DFT results

According to PBE+U, Na2O [Pn-3m] has a volume of 21.4 A^3/atom. In the lab, Na2O (Fm-3m) shows a volume of 14.25 Å³/atom (diffraction).

According to PBE+U, TiZrPb2O6 [No. 123] (remark: doubtful) has a conduction-band effective mass of 0.88 m_0.

According to HSEsol, Al5P3As2 [No. 119] ((110) plane strained biaxially by -2.25%, remaining dimensions unchanged) has a calculated direct gap Eg,dir of 2.043 eV.

At the PET-OMat-S (machine-learned potential) level, Ru3ThSi2 [No. 191] (biaxially strained by +1% in the (11-20) plane) shows a total energy per atom referenced to zero strain of 3.937 meV/atom and an avg. in-plane stress (+ = tension) of 3.569 GPa.

At the PBE level, HfZrSe4 [No. 115] shows a volume of 24.1 A^3/atom.

At the PBEsol level, MnZnSe2 [C2/m] (-2% biaxial strain in the (001) plane) shows an a-axis lattice constant of 6.428 Å, a b-axis lattice constant of 3.687 Å, a c lattice constant of 6.153 Å, a ρ of 6.337 g cm⁻³, a mean nearest-neighbour distance of 2.625 Å and a shortest Zn–X distance (X in the first shell) of 2.622 Å. Experiment gives unstrained Zn0.5Mn0.5Se (alloy, wurtzite, P63mc) a density of 4.7869 g/cm³ (X-ray density, X-ray diffraction).

At the PET-OMat-S (machine-learned potential) level, Co6ZrSiGe5 [P-6m2] shows a volume of 13.1 A^3/atom.

At the RPBE level, YPb3 [Pm-3m] shows a volume of 30.4 A^3/atom. In experiments on it, the volume is 27.89 Å³/atom (diffraction).

At the r2SCAN level, a sheet of GeSSe (in-plane strain: +2%, biaxial) shows a lowest ω_opt(Γ) (< 0 if imaginary) of 138.3 cm^-1.

According to PET-OMat-S (machine-learned potential), Nb3TaC2N2 [No. 139] (biaxially strained by -1% in the (001) plane) has a volume of 11.0 A^3/atom.

At the PBEsol level, Mg3ZnO4 [R-3m] shows an enthalpy of formation of -2.42 eV/atom.

According to PBE, CeSrO3 [No. 156] has an a-axis lattice constant of 3.862 Å, a c lattice constant of 6.084 Å, a ρ of 5.827 g cm⁻³, a mean nearest-neighbour distance of 2.309 Å, a shortest Sr–X distance (X in the first shell) of 2.411 Å and a maximum distance from Sr to its first-shell neighbors of 2.834 Å. In experiments on CeSrO3 (perovskite, Pnma), the density is 5.854 g/cm³ (from unit-cell volume).